First-principles data

formula  symmetry  system  functional  remark  result  experiment
C2H6N4Se2  P21/c  -  DD-RSH-CAM  -  theoretical min. direct gap 3.044 eV  -
As2S2Se  R-3m  -  rev-vdW-DF2  -  ΔH_f -0.15 eV per atom  -
MgZnSc4Se8  F-43m  -  r2SCAN  -  ΔH_f -1.74 eV per atom  -
InAl2P2Bi  Imm2  keeping the InAl2P2Sb lattice  HSE06  -  average nearest-neighbour interatomic distance 2.466 Å; average of the 4 shortest interatomic distances from the Bi site 2.716 Å  -
CaPb2S3  P-3m1  -  WC  -  incompressibility 61 GPa  -
TaCo3  P6_3/mmc  -  r2SCAN  -  volume 11.7 A^3/atom  TaCo3 (Pm-3m): volume 12.36 Å³/atom (diffraction)
C4H12Cl2PtS2  P21/c  at 1.5 GPa  LDA  doubtful  m_h* (harmonic average over directions) 6.835 m0  -
In4SnTe4  Pa-3  -  PET-MAD-S 1.6 (machine-learned potential)  -  isotropic shear modulus μ (Hill approximation) 13.32 GPa; VRH-averaged elastic modulus E 34.10 GPa; elastic stiffness coefficient c11 39.39 GPa; elastic stiffness coefficient c12 18.99 GPa; elastic stiffness coefficient c44 15.94 GPa; Poisson's ratio (Hill) 0.280  -